Ga2TeSe (P-6m2), P-6m2 order with 5% unlike pairs by HSE06@PBE → calculated band gap 0.91 eV [observed: GaTe0.5Se0.5 (alloy, monoclinic, C2/m): band gap = 1.8 eV (nanostructure, photoluminescence)]
HfTaMo2 (P4/mmm), on the lattice of TiTaMo2 by PBE → calculated band gap 0.00 eV
AlSc2Ga3N6 (P3m1, #156), under uniaxial strain of +1% in the [0001] direction by PBEsol → calculated band gap 1.29 eV
ordered Si2.5Ge0.5C2 (Cm, #8), [100], [010] shear strain component = +6.75% by SCAN → calculated band gap 0.00 eV
ordered Ge0.375Si0.625 (R3m, #160), with the lattice vectors of Sn3Si5 by HSE06 → calculated band gap 0.60 eV
Bi2Sb2SeTe5 (Cm, #8) by HSE06@PBE → calculated band gap 0.33 eV
Hf2Sn2Se3S5 (Cm, #8), [010], [100] shear strain component = +1.5% by HSE06 (remark: doubtful: the step to a band edge, which was taken from another method's bands, may not hold here) → calculated band gap 0.00 eV
ScBN2 (P4/mmm, #123) by WC → calculated band gap 0.00 eV
MgScYO4 (Aem2, #39), P = 12 GPa by HSE06 → calculated band gap 5.37 eV
MoS2, two-dimensional crystal by HSE06@PBE → calculated band gap 2.33 eV
BiGa3Al2N6 (P3m1) by PBE+D3(BJ) → calculated band gap 0.00 eV
zinc-blende InP, (001)-plane biaxial strain: +1%, cell clamped out of plane by HSE06 → calculated band gap 0.89 eV [observed: unstrained InP (sphalerite, F-43m): band gap = 1.3 eV]
HgCuSTe (P-4m2) by HSE06 → calculated band gap 0.00 eV
AuAg2Cd (Fm-3m) by WC → calculated band gap 0.00 eV
MgI2O6 (P2_1, #4), [010], [001] shear strain component = +4.5% by PBE → calculated band gap 3.45 eV
MgCdGe2P4 (I-4), +1.2% biaxial strain in the (001) plane by HSE06@PBE → calculated band gap 2.00 eV
CsH2PO4 (P2_1, #4) by HSE06 → calculated band gap 7.14 eV
LiMoN2 (R3m, #160), (10-10)-plane biaxial strain: +2%, cell clamped out of plane by PBEsol → calculated band gap 0.00 eV
Bi2O2Te (R3m, #160), P = 4 GPa by LDA → calculated band gap 0.16 eV
BaZrSi3O9 (P-6c2, #188), (0001)-plane biaxial strain: -4.5%, cell clamped out of plane by HSE06 → calculated band gap 7.00 eV
SnSSe (P6_3mc, #186) by r2SCAN → calculated band gap 0.00 eV [observed: SnSSe (alloy, P-3m1): band gap = 1.59 eV (nanostructure, diffuse reflectance)]
ordered Al0.75Ga0.25As (P-43m, #215), (111)-plane biaxial strain: -2.25%, cell clamped out of plane by PBEsol → calculated band gap 1.10 eV [observed: unstrained Al0.75Ga0.25As (alloy, F-43m): band gap = 2.0 eV (300 K, indirect, Schottky barrier photoresponse)]
ordered Cd0.5Zn0.5O (P3m1, #156) by SCAN → calculated band gap 0.33 eV
Mn2FeCo (P4mm, #99), ε_biax = +1.5% in the (110) plane by PW91 → calculated band gap 0.00 eV